{"formula": "tetragonal Al4AuCu", "sg": "No. 123", "xc": "DFT (r2SCAN)", "volume [Å³/atom]": 16.9}
{"formula": "AgAuAs2Te2", "sg": "P21/c", "xc": "hybrid DFT (HSE06)", "computed smallest direct gap [eV]": 0.91}
{"formula": "cubic gallium(III) nitride (GaN)", "sg": "No. 223", "xc": "G₀W₀@r2SCAN", "G0W0-corrected r2SCAN minimum direct band gap [eV]": 3.09, "difference between the direct and fundamental band gaps (G0W0 from r2SCAN) [eV]": 0.00, "experimental value": "GaN (2H, P63mc): band gap 3.4 eV"}
{"formula": "orthorhombic rhodium orthovanadate (RhVO4)", "sg": "No. 30", "xc": "r2SCANh", "computed electronic band gap [eV]": 1.61}
{"formula": "hexagonal carborundum (SiC)", "sg": "No. 180", "xc": "r2SCANh", "remark": "without LO-TO splitting", "highest Γ-point phonon frequency [cm-1]": 870, "experimental value": "SiC (3-layer polytype, F-43m): highest zone-centre phonon 795 cm⁻¹ (Raman)"}
{"formula": "Ba3Be4Si4B4O21", "sg": "Pc", "xc": "DFT (r2SCAN)", "optical permittivity ε_opt": 2.99, "lowest zone-center optical phonon frequency [cm-1]": 67, "wavenumber of the highest vibrational mode at the Brillouin zone center with TO–LO splitting [cm-1]": 1218, "average polar-mode frequency ⟨ω⟩ [cm-1]": 143}
{"formula": "rhombohedral GePo", "sg": "No. 160", "xc": "hybrid DFT (HSE06)", "remark": "without spin-orbit coupling", "computed electronic band gap [eV]": 0.26}
{"formula": "cubic Al7Sb9(2 1 1)", "sg": "No. 216", "xc": "r2SCAN+rVV10", "γ_surf [J/m2]": 0.65}
{"formula": "trigonal Co4MnSb2SnZr2", "sg": "No. 156", "xc": "DFT (r2SCAN)", "bulk modulus B0 [GPa]": 147}
{"formula": "rhombohedral ScSe2Y", "sg": "No. 160", "xc": "isotropic Eliashberg theory in r2SCAN", "superconducting critical temperature Tc from the isotropic Eliashberg equations [K]": 0.0}
{"formula": "orthorhombic IrOsRe2", "sg": "No. 25", "xc": "DFT (r2SCAN)", "TDDFT reflectance at 58.4 nm [%]": 44.2, "TDDFT reflectance at 30.4 nm [%]": 0.95, "inverse absorption coefficient α⁻¹ at 58.4 nm from time-dependent density functional theory [nm]": 3.6, "inverse absorption coefficient α⁻¹ at 30.4 nm from time-dependent density functional theory [nm]": 23.1}
{"formula": "orthorhombic AlAu5Ba10(1 1 0)", "sg": "No. 42", "xc": "DFT (r2SCAN)", "remark": "perhaps lowered by a distortion", "γ_surf [J/m2]": 0.36}
{"formula": "ThSiO4", "sg": "I41/a", "xc": "MPB, on r2SCAN with the gap of HSE06", "shortest wavelength with anomalous dispersion in a waveguide [nm]": 519}
{"formula": "monoclinic Be2Gd2MgO10Si2", "sg": "No. 14", "case": "temperature: 300", "xc": "DFT (r2SCAN)", "four-phonon contribution to the total scattering rate of heat-carrying phonons at 300 K (BTE, r2SCAN) [%]": 3.4, "MFP below which phonons contribute 50% of κ_lat at 300 K (r²SCAN, BTE) [nm]": 52.4}
{"formula": "triclinic Cs8F30Hf5O2Rb2", "sg": "No. 2", "xc": "r2SCAN+rVV10", "computed electronic band gap [eV]": 3.78}
{"formula": "hexagonal N3NaW2", "sg": "No. 194", "xc": "DFT (r2SCAN)", "volume [Å³/atom]": 10.5}
{"formula": "Ruddlesden-Popper MnO4Sr2", "xc": "r2SCAN+U", "volume [Å³/atom]": 12.8, "experimental value": "volume 12.80 Å³/atom (diffraction)"}
{"formula": "cubic CaN2Sn", "sg": "No. 227", "case": "temperature: 600, bands: hse06, carriers: holes, doping: 19", "xc": "AMSET without the carriers' screening of phonons (r2SCAN's bands fitted to HSE06's, with spin-orbit coupling)", "hole mobility at 600 K (AMSET) [cm2/V·s]": 7, "AMSET hole mobility along the second-best axis at 600 K [cm2/V·s]": 7, "polar optical phonon (POP) fraction of intrinsic hole scattering at 600 K [%]": 88, "inverse hole lifetime due to polar phonons in the impurity-free crystal at 600 K [per ps]": 156.8, "μh (p = 10¹⁹ cm⁻³, 600 K, AMSET) [cm2/V·s]": 6, "p-type conductivity at p = 10¹⁹ cm⁻³ and 600 K (AMSET) [S/cm]": 10}
{"formula": "orthorhombic nickel monogermanide", "sg": "No. 62", "xc": "DFT (r2SCAN)", "twice the first moment of the Eliashberg function α²F(ω) [meV²]": 96, "ω_log (r2SCAN, with any SOC correction) [meV]": 17.8}
{"formula": "orthorhombic N3ScZr2", "sg": "No. 71", "xc": "DFT (r2SCAN)", "unscreened plasma frequency ωp from the r²SCAN functional [eV]": 6.94, "r2SCAN resistivity of a square wire of width 8 nm at 300 K [μΩ-cm]": 20.2, "r2SCAN electron-phonon resistivity at 77 K in the Ziman approximation [μΩ-cm]": 0.82, "Drude mean free time of electrons at 300 K from the r2SCAN functional [fs]": 7.8, "phonon-limited TCR at 300 K [% per K]": 0.462, "resistivity ratio of the least conductive to the most conductive direction at the r2SCAN level": 1.42}
{"formula": "tetragonal LaLuO5S2Ti2", "sg": "No. 107", "xc": "DFT (r2SCAN)", "remark": "without LO-TO splitting", "highest Γ-point phonon frequency [cm-1]": 887}
{"formula": "hexagonal gallium(III) phosphide (GaP)", "sg": "No. 186", "xc": "DFT (r2SCAN)", "magnetization M [μB/atom]": 0.00}
{"formula": "Fe3As", "sg": "Cmcm", "case": "double counting: fixed, bands: r2scan, kelvin: 600", "xc": "r2SCAN+DMFT at 600 K with no U on the anions and a fixed double counting", "relative change in ρ at one-tenth of the assumed scattering rate [%]": 3, "thermoelectric power factor S²σ of the paramagnetic phase at 600 K from DMFT [μW/(cm K²)]": 0.3, "electronic thermal conductivity κe in the paramagnetic state at 600 K from DMFT [W/(m K)]": 9.8}
{"formula": "orthorhombic O9Ta2V4", "sg": "No. 60", "xc": "r2SCAN+U", "elastic shear modulus [GPa]": 73, "Young's modulus (Y) [GPa]": 191}
{"formula": "NaVN2", "sg": "I-42d", "case": "(111) surface", "xc": "DFT (r2SCAN)", "γ_surf [J/m2]": 1.57}
{"formula": "GeSi15C16", "sg": "I-43m", "xc": "hybrid DFT (HSE06)", "formation energy per atom [eV/atom]": -0.23}
{"formula": "monoclinic Cr3Cs2Hf4O24Si3", "sg": "No. 5", "xc": "hybrid DFT (HSE06)", "computed smallest direct gap [eV]": 2.77}
{"formula": "wurtzite ammonium fluoride", "xc": "optB86b-vdW", "magnetization M [μB/atom]": 0.00}
{"formula": "LaBi2", "sg": "C2/m", "xc": "r2SCAN with the coupling to phonons", "electronic specific heat coefficient γ calculated with r2SCAN [mJ/(mol K²)]": 4.06}
{"formula": "r-BS", "sg": "R-3m", "xc": "DFT (r2SCAN)", "computed smallest direct gap [eV]": 3.59}
{"formula": "trigonal MoV2(01-11)", "sg": "No. 164", "xc": "DFT (r2SCAN)", "work function [eV]": 4.82}
{"formula": "CuMn2InTe4", "sg": "I-42m", "xc": "a learned potential, quasi-harmonic to first order, on a structure that the potential relaxed and DFT didn't", "thermal expansion coefficient along the c axis at 300 K from a machine-learned potential [×10⁻⁶ K⁻¹]": 2.0}